formula	symmetry	theory	result	observed
GeMnTb	Pnma	DFT-r2SCAN	avg. Bader vol. (Tb) 18.1 Å3; avg. Bader vol. (Mn) 16.5 Å3; avg. Bader vol. (Ge) 25.7 Å3	-
F$_{6}$Na$_{2}$NiZn	P2$_{1}$/c	r²SCAN+U	magnetization M 0.00 μB per atom	-
BiGe$_{2}$Pd$_{9}$	P4/mmm	DFT-r2SCAN	reflectivity at 450 nm 66 %; reflectivity at 550 nm 67 %; reflectivity at 633 nm 67 %; reflectivity at 650 nm 68 %	-
CuMnSTe	R3m	DFT-r2SCAN	n(Cu 3d) per atom summed over filled states 9.7; DOS-weighted average of E − E$_{F}$ over occupied Cu 3d states -2.60 eV; n(Mn 3d) per atom summed over filled states 5.3; DOS-weighted average of E − E$_{F}$ over occupied Mn 3d states -3.01 eV; n(Te 5s) per atom summed over filled states 1.8; DOS-weighted average of E − E$_{F}$ over occupied Te 5s states -11.24 eV	-
MgSi	Pnma	DFT-r2SCAN	reflectivity at 450 nm 58 %; reflectivity at 550 nm 55 %; reflectivity at 633 nm 51 %; reflectivity at 650 nm 51 %	-
AgCa	Cmcm	DFT-r2SCAN	average Ca Bader charge 1.35 e; average Ag Bader charge -1.35 e	-
Co2Te3O8	C2/c	r²SCAN+U	bulk modulus K 53 GPa	bulk modulus = 40 GPa (powder, synchrotron X-ray diffraction in neon)
FLaPo	P6$_{3}$/mmc	DFT-HSE06	calculated VBM–CBM gap 1.29 eV	-
InZn	P2$_{1}$/m	DFT-r2SCAN	volume per atom 20.8 Å^3/atom	-
InSr$_{6}$Zn	I4/mmm	DFT-r2SCAN	volume per atom 43.6 Å^3/atom	-
Dy2CuB8O16	P21/c	DFT-r2SCAN	effective density of states in the valence band at room temperature 3e+20 per cm³; splitting between the top valence band and the next same-spin band 0.00 eV; absolute VBM↑–VBM↓ separation 0.29 eV	-
La$_{3}$Se$_{6}$Y	Pnnm	r²SCAN+rVV10	volume per atom 27.5 Å^3/atom	-
CrRh3Ga2	P-3m1	DFT-r2SCAN	formation enthalpy -0.59 eV/atom	-
Br$_{6}$CdMgSr	P$\bar{3}$1c	r²SCAN + spin-orbit coupling	spin-orbit-induced spin splitting in the valence band 0.00 meV; valence-band spin-splitting coefficient α 0.00 eV Å; CB spin splitting 0.00 meV; spin-splitting parameter α of the conduction band 0.00 eV Å	-
Al$_{8}$Ir$_{4}$V$_{3}$	Pm$\bar{3}$m	DFT-r2SCAN	volume per atom 14.5 Å^3/atom	-
Fe$_{3}$Sb$_{2}$Ti$_{2}$	R3m	DFT-r2SCAN	average Ti Bader charge 1.27 e; average Fe Bader charge -0.51 e; average Sb Bader charge -0.51 e	-